Relaxed structures from a DFT study of Br on Si's site in RuSi (P213)

They can include metastable forms and reference structures, such as a clean host or a free molecule. Learned potentials proposed many of the starting structures, and made any amorphous part.

A periodic cell (BrRu36Si35, charge +1), relaxed in HSE06:
72
Lattice="0 -4.7051 -9.4102 -9.4102 0 4.7051 -4.7051 9.4102 0" pbc="T T T"
Ru -5.32 2.889 -7.62
Si -2.799 -2.739 -7.472
Si -5.113 -4.316 -6.65
Si -5.122 0.419 -6.667
Si -5.159 5.087 -6.681
Ru -7.616 -0.581 -6.477
Ru -2.941 -0.549 -6.472
Ru -7.639 4.142 -6.464
Ru -6.481 -2.952 -5.33
Ru -1.793 -2.916 -5.285
Ru -11.159 1.763 -5.273
Ru -6.493 1.797 -5.275
Si -9.036 -1.972 -5.145
Si -4.302 -1.94 -5.127
Si -8.99 2.756 -5.092
Si -4.313 2.766 -5.117
Ru -8.964 -4.266 -4.269
Si -11.365 -0.414 -4.315
Si -1.955 -0.404 -4.29
Si -6.592 -0.349 -4.34
Si -11.378 4.254 -4.328
Si -6.652 4.318 -4.292
Ru -4.116 5.301 -4.155
Ru -8.818 0.551 -4.102
Ru -4.138 0.59 -4.129
Ru -8.853 5.292 -4.112
Ru -10.047 -1.786 -2.942
Ru -5.26 -1.729 -2.895
Ru -9.99 2.911 -2.915
Ru -5.28 2.937 -2.93
Ru -5.293 7.628 -2.913
Si -12.177 1.92 -2.754
Si -7.464 1.945 -2.763
Si -2.759 1.967 -2.789
Si -7.474 6.65 -2.765
Br -7.395 -2.69 -2.692
Si -5.106 5.125 -1.951
Si -9.84 0.395 -1.936
Si -5.074 0.465 -1.92
Si -9.756 5.054 -1.889
Ru -2.919 -0.564 -1.792
Ru -12.353 4.081 -1.779
Ru -7.607 4.121 -1.777
Ru -2.922 4.152 -1.801
Ru -7.594 -0.558 -1.714
Ru -11.18 1.771 -0.557
Ru -6.489 1.784 -0.567
Ru -1.825 1.8 -0.614
Ru -11.131 6.5 -0.553
Ru -6.492 6.479 -0.581
Si -8.995 2.756 -0.402
Si -4.288 2.772 -0.415
Si -8.932 7.47 -0.376
Si -4.317 7.478 -0.411
Si -9.056 -1.889 -0.35
Si -11.353 4.276 0.407
Si -6.629 4.297 0.408
Si -6.628 9.011 0.385
Si -6.622 -0.377 0.473
Ru -8.835 0.571 0.585
Ru -4.132 0.564 0.573
Ru -8.819 5.258 0.576
Ru -4.126 5.288 0.556
Ru -9.974 2.923 1.78
Ru -5.264 2.925 1.763
Ru -9.953 7.596 1.78
Si -7.457 1.949 1.926
Si -12.152 6.621 1.946
Si -7.487 6.653 1.95
Si -9.822 0.388 2.783
Si -9.801 5.098 2.776
Ru -12.307 8.791 2.887

A periodic cell (BrRu36Si35, net moment 1 μB), relaxed in HSE06:
72
Lattice="0 -4.7051 -9.4102 -9.4102 0 4.7051 -4.7051 9.4102 0" pbc="T T T"
Ru -5.31 2.891 -7.622
Si -2.791 -2.74 -7.475
Si -5.107 -4.318 -6.651
Si -5.114 0.418 -6.665
Si -5.141 5.093 -6.68
Ru -7.604 -0.581 -6.476
Ru -2.934 -0.549 -6.475
Ru -7.63 4.142 -6.476
Ru -6.473 -2.954 -5.333
Ru -1.791 -2.912 -5.285
Ru -11.161 1.766 -5.278
Ru -6.483 1.798 -5.28
Si -9.024 -1.972 -5.138
Si -4.288 -1.95 -5.133
Si -8.987 2.762 -5.1
Si -4.309 2.776 -5.119
Ru -8.954 -4.258 -4.265
Si -11.356 -0.409 -4.319
Si -1.948 -0.399 -4.292
Si -6.586 -0.342 -4.332
Si -11.374 4.261 -4.321
Si -6.642 4.315 -4.298
Ru -8.813 0.561 -4.128
Ru -4.127 0.603 -4.136
Ru -8.839 5.27 -4.112
Ru -4.138 5.305 -4.146
Ru -10.044 -1.781 -2.944
Ru -5.223 -1.727 -2.931
Ru -9.979 2.906 -2.918
Ru -5.282 2.928 -2.933
Ru -5.294 7.634 -2.913
Si -12.17 1.924 -2.756
Si -7.464 1.938 -2.763
Si -2.754 1.968 -2.789
Si -7.475 6.652 -2.77
Br -7.361 -2.663 -2.667
Si -9.839 0.407 -1.951
Si -5.109 5.12 -1.954
Si -5.074 0.463 -1.931
Si -9.75 5.053 -1.89
Ru -2.914 -0.561 -1.787
Ru -12.341 4.079 -1.78
Ru -7.601 4.116 -1.776
Ru -2.92 4.154 -1.801
Ru -7.626 -0.528 -1.721
Ru -11.169 1.772 -0.559
Ru -6.481 1.783 -0.563
Ru -1.821 1.803 -0.612
Ru -6.484 6.477 -0.586
Ru -11.12 6.463 -0.526
Si -8.989 2.759 -0.395
Si -4.281 2.768 -0.418
Si -8.932 7.459 -0.385
Si -4.312 7.481 -0.412
Si -9.047 -1.886 -0.345
Si -11.36 4.274 0.415
Si -6.617 4.294 0.405
Si -6.622 9.013 0.388
Si -6.63 -0.386 0.464
Ru -8.833 0.577 0.603
Ru -4.126 0.564 0.571
Ru -8.796 5.254 0.58
Ru -4.12 5.289 0.556
Ru -9.972 2.932 1.783
Ru -5.255 2.925 1.763
Ru -9.948 7.599 1.776
Si -7.448 1.949 1.928
Si -12.148 6.619 1.94
Si -7.478 6.653 1.948
Si -9.816 0.391 2.79
Si -9.789 5.103 2.779
Ru -12.304 8.792 2.89

A periodic cell (BrRu36Si35, charge -1), relaxed in HSE06 with forces of up to 0.16 eV/Å left:
72
Lattice="0 -4.7051 -9.4102 -9.4102 0 4.7051 -4.7051 9.4102 0" pbc="T T T"
Ru -5.304 2.892 -7.623
Si -2.789 -2.741 -7.472
Si -5.113 0.418 -6.664
Si -5.128 5.104 -6.679
Si -5.103 -4.318 -6.648
Ru -7.593 -0.579 -6.472
Ru -2.936 -0.548 -6.474
Ru -7.622 4.143 -6.486
Ru -6.473 -2.958 -5.332
Ru -1.791 -2.904 -5.28
Ru -11.167 1.771 -5.282
Ru -6.473 1.801 -5.282
Si -9.019 -1.968 -5.134
Si -4.281 -1.96 -5.128
Si -8.987 2.772 -5.104
Si -4.303 2.781 -5.121
Ru -8.952 -4.253 -4.267
Si -11.351 -0.402 -4.322
Si -1.943 -0.396 -4.293
Si -6.582 -0.332 -4.319
Si -11.375 4.267 -4.314
Si -6.636 4.315 -4.303
Ru -8.813 0.575 -4.154
Ru -4.117 0.611 -4.135
Ru -8.83 5.247 -4.112
Ru -4.152 5.315 -4.145
Ru -10.049 -1.78 -2.949
Ru -5.191 -1.717 -2.938
Ru -9.975 2.901 -2.919
Ru -5.283 2.923 -2.935
Ru -5.295 7.638 -2.911
Si -12.169 1.928 -2.757
Si -7.466 1.932 -2.759
Si -2.755 1.976 -2.788
Si -7.482 6.657 -2.774
Br -7.334 -2.623 -2.649
Si -9.845 0.416 -1.969
Si -5.113 5.12 -1.962
Si -5.075 0.467 -1.934
Si -9.749 5.05 -1.89
Ru -2.909 -0.556 -1.782
Ru -12.334 4.081 -1.781
Ru -7.601 4.112 -1.775
Ru -2.923 4.162 -1.802
Ru -7.663 -0.488 -1.727
Ru -11.165 1.77 -0.563
Ru -6.475 1.786 -0.555
Ru -1.823 1.807 -0.611
Ru -6.479 6.477 -0.592
Ru -11.107 6.436 -0.511
Si -8.987 2.761 -0.387
Si -4.276 2.768 -0.416
Si -8.931 7.453 -0.388
Si -4.31 7.484 -0.413
Si -9.042 -1.876 -0.344
Si -11.363 4.278 0.417
Si -6.609 4.291 0.402
Si -6.619 9.016 0.392
Si -6.641 -0.394 0.455
Ru -8.834 0.582 0.619
Ru -4.124 0.565 0.571
Ru -8.777 5.25 0.586
Ru -4.118 5.289 0.557
Ru -9.974 2.942 1.787
Ru -5.249 2.924 1.768
Ru -9.945 7.607 1.776
Si -7.442 1.949 1.931
Si -12.141 6.617 1.932
Si -7.471 6.654 1.949
Si -9.814 0.393 2.797
Si -9.778 5.11 2.784
Ru -12.305 8.791 2.891

A periodic cell (BrRu36Si35, charge +3), relaxed in DD-RSH-CAM with forces of up to 0.12 eV/Å left:
72
Lattice="0 -4.7051 -9.4102 -9.4102 0 4.7051 -4.7051 9.4102 0" pbc="T T T"
Ru -5.289 2.917 -7.626
Si -2.795 -2.756 -7.467
Si -5.113 -4.314 -6.654
Si -5.119 0.416 -6.666
Si -5.179 5.065 -6.622
Ru -7.608 -0.56 -6.492
Ru -2.934 -0.56 -6.482
Ru -7.638 4.149 -6.472
Ru -6.475 -2.933 -5.328
Ru -1.805 -2.911 -5.26
Ru -11.168 1.767 -5.268
Ru -6.487 1.813 -5.282
Si -9.053 -1.92 -5.171
Si -4.299 -1.938 -5.135
Si -8.981 2.745 -5.106
Si -4.301 2.767 -5.119
Si -6.577 -0.339 -4.352
Si -11.364 -0.415 -4.306
Si -1.952 -0.408 -4.292
Si -11.327 4.227 -4.343
Si -6.662 4.306 -4.277
Ru -4.124 5.305 -4.167
Ru -8.846 -4.151 -4.147
Ru -8.812 0.537 -4.117
Ru -4.138 0.58 -4.141
Ru -8.87 5.286 -4.106
Ru -10.035 -1.789 -2.921
Ru -5.274 -1.756 -2.914
Ru -9.968 2.893 -2.912
Ru -5.267 2.924 -2.925
Ru -5.286 7.625 -2.896
Br -7.452 -2.743 -2.758
Si -12.171 1.922 -2.762
Si -7.46 1.943 -2.774
Si -2.759 1.954 -2.78
Si -7.475 6.641 -2.76
Si -9.84 0.398 -1.934
Si -5.089 0.461 -1.94
Si -9.754 5.047 -1.879
Si -5.111 5.122 -1.947
Ru -2.936 -0.56 -1.799
Ru -12.328 4.088 -1.771
Ru -7.6 4.122 -1.78
Ru -2.917 4.148 -1.797
Ru -7.608 -0.573 -1.747
Ru -11.183 1.771 -0.562
Ru -6.5 1.765 -0.572
Ru -1.795 1.785 -0.585
Ru -11.161 6.493 -0.572
Ru -6.5 6.49 -0.57
Si -8.995 2.757 -0.403
Si -4.295 2.766 -0.419
Si -8.951 7.474 -0.384
Si -4.307 7.471 -0.408
Si -9.063 -1.875 -0.342
Si -11.345 4.276 0.415
Si -6.637 4.297 0.409
Si -6.641 9.002 0.394
Si -6.637 -0.39 0.465
Ru -8.842 0.567 0.577
Ru -4.139 0.562 0.564
Ru -8.835 5.267 0.562
Ru -4.132 5.281 0.557
Ru -9.969 2.914 1.788
Ru -5.271 2.921 1.764
Ru -9.973 7.591 1.777
Si -7.467 1.954 1.926
Si -7.477 6.658 1.934
Si -12.177 6.632 1.955
Si -9.824 0.401 2.779
Si -9.809 5.106 2.764
Ru -12.314 8.825 2.914

A periodic cell (BrRu36Si35, charge +1), relaxed in DD-RSH-CAM with forces of up to 0.12 eV/Å left:
72
Lattice="0 -4.7051 -9.4102 -9.4102 0 4.7051 -4.7051 9.4102 0" pbc="T T T"
Ru -5.313 2.89 -7.615
Si -2.803 -2.737 -7.472
Si -5.116 -4.313 -6.65
Si -5.122 0.42 -6.668
Si -5.17 5.084 -6.672
Ru -7.613 -0.573 -6.482
Ru -2.936 -0.536 -6.474
Ru -7.635 4.149 -6.464
Ru -6.48 -2.944 -5.325
Ru -1.805 -2.913 -5.277
Ru -11.158 1.768 -5.268
Ru -6.496 1.803 -5.271
Si -9.04 -1.965 -5.15
Si -4.301 -1.934 -5.127
Si -8.985 2.755 -5.093
Si -4.311 2.77 -5.119
Ru -8.958 -4.266 -4.265
Si -11.362 -0.416 -4.311
Si -6.589 -0.353 -4.341
Si -1.954 -0.402 -4.288
Si -11.369 4.247 -4.332
Si -6.653 4.316 -4.286
Ru -4.121 5.301 -4.164
Ru -8.821 0.545 -4.104
Ru -4.144 0.589 -4.134
Ru -8.862 5.287 -4.113
Ru -10.044 -1.792 -2.929
Ru -5.265 -1.742 -2.894
Ru -9.982 2.901 -2.91
Ru -5.274 2.928 -2.925
Ru -5.29 7.62 -2.907
Si -12.176 1.919 -2.755
Si -7.464 1.939 -2.761
Si -2.76 1.967 -2.79
Si -7.479 6.649 -2.766
Br -7.417 -2.713 -2.707
Si -5.107 5.125 -1.951
Si -9.839 0.393 -1.929
Si -5.079 0.459 -1.921
Si -9.759 5.052 -1.886
Ru -2.916 -0.559 -1.796
Ru -12.345 4.089 -1.784
Ru -7.602 4.125 -1.783
Ru -2.915 4.163 -1.805
Ru -7.586 -0.56 -1.721
Ru -11.18 1.78 -0.551
Ru -6.489 1.789 -0.561
Ru -1.827 1.806 -0.609
Ru -11.139 6.501 -0.552
Ru -6.498 6.485 -0.577
Si -9.061 -1.883 -0.354
Si -8.992 2.76 -0.401
Si -4.284 2.772 -0.419
Si -8.935 7.471 -0.381
Si -4.317 7.478 -0.414
Si -11.348 4.277 0.41
Si -6.627 4.295 0.41
Si -6.63 9.011 0.384
Si -6.621 -0.381 0.472
Ru -4.13 5.289 0.547
Ru -8.839 0.569 0.58
Ru -4.138 0.56 0.569
Ru -8.822 5.254 0.569
Ru -9.968 2.917 1.788
Ru -5.256 2.919 1.765
Ru -9.941 7.588 1.786
Si -7.456 1.949 1.926
Si -12.151 6.622 1.942
Si -7.488 6.655 1.947
Si -9.826 0.386 2.785
Si -9.802 5.099 2.776
Ru -12.302 8.798 2.884

A periodic cell (BrRu36Si35, net moment 1 μB), relaxed in DD-RSH-CAM:
72
Lattice="0 -4.7051 -9.4102 -9.4102 0 4.7051 -4.7051 9.4102 0" pbc="T T T"
Ru -5.306 2.89 -7.617
Si -2.795 -2.738 -7.473
Si -5.109 -4.315 -6.651
Si -5.116 0.419 -6.667
Si -5.152 5.089 -6.67
Ru -7.601 -0.573 -6.482
Ru -2.932 -0.537 -6.476
Ru -7.626 4.149 -6.474
Ru -6.475 -2.946 -5.329
Ru -1.802 -2.91 -5.276
Ru -11.159 1.77 -5.272
Ru -6.487 1.804 -5.275
Si -9.03 -1.964 -5.146
Si -4.289 -1.943 -5.129
Si -8.981 2.761 -5.099
Si -4.306 2.778 -5.124
Ru -8.949 -4.261 -4.265
Si -11.354 -0.412 -4.314
Si -1.947 -0.399 -4.29
Si -6.581 -0.347 -4.334
Si -11.364 4.249 -4.329
Si -6.644 4.314 -4.29
Ru -4.14 5.309 -4.157
Ru -8.816 0.554 -4.128
Ru -4.133 0.599 -4.139
Ru -8.85 5.268 -4.114
Ru -10.04 -1.79 -2.931
Ru -5.23 -1.735 -2.915
Ru -9.97 2.894 -2.912
Ru -5.275 2.917 -2.928
Ru -5.29 7.625 -2.908
Si -12.17 1.922 -2.757
Si -7.461 1.931 -2.761
Si -2.757 1.971 -2.79
Si -7.482 6.654 -2.771
Br -7.384 -2.689 -2.69
Si -5.109 5.12 -1.957
Si -9.837 0.401 -1.943
Si -5.077 0.461 -1.927
Si -9.755 5.048 -1.885
Ru -2.907 -0.553 -1.791
Ru -12.332 4.087 -1.787
Ru -7.598 4.119 -1.783
Ru -2.914 4.169 -1.806
Ru -7.61 -0.532 -1.726
Ru -11.171 1.777 -0.555
Ru -6.481 1.789 -0.555
Ru -1.824 1.811 -0.608
Ru -6.491 6.483 -0.585
Ru -11.121 6.477 -0.529
Si -9.052 -1.877 -0.352
Si -8.986 2.761 -0.395
Si -4.276 2.771 -0.42
Si -8.93 7.464 -0.388
Si -4.314 7.481 -0.416
Si -11.355 4.279 0.414
Si -6.617 4.292 0.406
Si -6.624 9.014 0.388
Si -6.626 -0.391 0.464
Ru -4.125 5.289 0.546
Ru -8.838 0.573 0.595
Ru -4.133 0.56 0.567
Ru -8.804 5.249 0.572
Ru -9.966 2.927 1.79
Ru -5.248 2.918 1.766
Ru -9.933 7.592 1.785
Si -7.447 1.949 1.926
Si -12.143 6.619 1.935
Si -7.48 6.653 1.945
Si -9.821 0.387 2.791
Si -9.791 5.105 2.779
Ru -12.3 8.797 2.884

A periodic cell (BrRu36Si35, charge -1, net moment 2 μB), relaxed in HSE06:
72
Lattice="0 -4.7051 -9.4102 -9.4102 0 4.7051 -4.7051 9.4102 0" pbc="T T T"
Ru -5.32 2.889 -7.632
Si -2.786 -2.74 -7.468
Si -5.112 0.423 -6.664
Si -5.139 5.085 -6.671
Si -5.098 -4.312 -6.641
Ru -7.601 -0.584 -6.469
Ru -2.936 -0.548 -6.476
Ru -7.611 4.154 -6.47
Ru -6.468 -2.956 -5.328
Ru -1.784 -2.905 -5.277
Ru -11.165 1.767 -5.279
Ru -6.478 1.804 -5.285
Si -9.026 -1.969 -5.144
Si -4.286 -1.947 -5.127
Si -8.984 2.765 -5.108
Si -4.308 2.784 -5.121
Ru -8.957 -4.254 -4.264
Si -11.349 -0.411 -4.326
Si -1.944 -0.396 -4.296
Si -6.583 -0.333 -4.33
Si -11.377 4.256 -4.317
Si -6.633 4.319 -4.292
Ru -8.805 0.566 -4.137
Ru -4.123 0.604 -4.136
Ru -8.837 5.278 -4.109
Ru -4.148 5.316 -4.13
Ru -10.043 -1.788 -2.944
Ru -5.234 -1.718 -2.928
Ru -9.96 2.904 -2.926
Ru -5.281 2.916 -2.929
Ru -5.294 7.647 -2.912
Si -12.161 1.92 -2.763
Si -7.463 1.933 -2.757
Si -2.753 1.974 -2.794
Si -7.474 6.658 -2.767
Br -7.373 -2.662 -2.664
Si -9.83 0.408 -1.961
Si -5.109 5.115 -1.955
Si -5.071 0.468 -1.927
Si -9.755 5.048 -1.885
Ru -2.92 -0.561 -1.778
Ru -12.343 4.06 -1.802
Ru -7.6 4.114 -1.784
Ru -2.919 4.159 -1.805
Ru -7.611 -0.52 -1.708
Ru -11.162 1.769 -0.565
Ru -6.476 1.788 -0.554
Ru -1.82 1.808 -0.617
Ru -11.105 6.485 -0.555
Ru -6.482 6.473 -0.593
Si -8.986 2.765 -0.396
Si -4.276 2.772 -0.418
Si -8.933 7.454 -0.368
Si -4.311 7.477 -0.414
Si -9.034 -1.884 -0.339
Si -11.362 4.292 0.397
Si -6.614 4.292 0.402
Si -6.623 9.019 0.39
Si -6.622 -0.385 0.472
Ru -8.825 0.587 0.601
Ru -4.124 0.57 0.578
Ru -8.779 5.242 0.581
Ru -4.116 5.287 0.555
Ru -9.975 2.938 1.776
Ru -5.25 2.93 1.767
Ru -9.939 7.623 1.808
Si -7.444 1.951 1.933
Si -12.134 6.629 1.929
Si -7.483 6.659 1.945
Si -9.819 0.395 2.789
Si -9.781 5.112 2.774
Ru -12.315 8.797 2.893

A periodic cell (BrRu36Si35, charge -1), relaxed in DD-RSH-CAM:
72
Lattice="0 -4.7051 -9.4102 -9.4102 0 4.7051 -4.7051 9.4102 0" pbc="T T T"
Ru -5.298 2.886 -7.619
Si -2.791 -2.742 -7.475
Si -5.114 0.418 -6.663
Si -5.136 5.101 -6.68
Si -5.104 -4.317 -6.647
Ru -7.585 -0.573 -6.476
Ru -2.929 -0.539 -6.476
Ru -7.619 4.149 -6.491
Ru -6.476 -2.955 -5.328
Ru -1.799 -2.902 -5.276
Ru -11.167 1.773 -5.277
Ru -6.477 1.807 -5.273
Si -9.019 -1.966 -5.139
Si -4.28 -1.957 -5.129
Si -8.985 2.775 -5.104
Si -4.303 2.785 -5.125
Ru -8.946 -4.253 -4.265
Si -11.351 -0.406 -4.321
Si -1.941 -0.397 -4.291
Si -6.58 -0.333 -4.32
Si -11.371 4.26 -4.313
Si -6.634 4.314 -4.303
Ru -8.818 0.566 -4.156
Ru -4.152 5.313 -4.158
Ru -4.122 0.61 -4.14
Ru -8.839 5.243 -4.116
Ru -10.046 -1.785 -2.944
Ru -5.197 -1.726 -2.926
Ru -9.97 2.891 -2.911
Ru -5.279 2.917 -2.931
Ru -5.292 7.63 -2.907
Si -12.173 1.927 -2.759
Si -7.469 1.929 -2.758
Si -2.753 1.975 -2.789
Si -7.487 6.657 -2.776
Br -7.363 -2.648 -2.669
Si -9.846 0.417 -1.967
Si -5.115 5.119 -1.961
Si -5.073 0.472 -1.932
Si -9.751 5.05 -1.889
Ru -2.903 -0.548 -1.786
Ru -12.327 4.088 -1.785
Ru -7.597 4.115 -1.781
Ru -2.918 4.171 -1.807
Ru -7.649 -0.484 -1.733
Ru -11.167 1.776 -0.557
Ru -1.828 1.812 -0.607
Ru -6.485 6.482 -0.591
Ru -6.479 1.792 -0.548
Ru -11.116 6.445 -0.506
Si -8.984 2.765 -0.385
Si -4.274 2.772 -0.417
Si -8.926 7.455 -0.388
Si -4.309 7.484 -0.414
Si -9.045 -1.871 -0.346
Si -11.361 4.274 0.421
Si -6.606 4.291 0.404
Si -6.617 9.015 0.394
Si -6.638 -0.392 0.462
Ru -4.122 5.284 0.55
Ru -8.835 0.58 0.616
Ru -4.131 0.562 0.566
Ru -8.781 5.249 0.58
Ru -9.969 2.939 1.793
Ru -5.244 2.916 1.771
Ru -9.936 7.601 1.78
Si -7.444 1.949 1.933
Si -12.141 6.618 1.932
Si -7.469 6.652 1.947
Si -9.817 0.394 2.8
Si -9.775 5.111 2.786
Ru -12.299 8.798 2.888
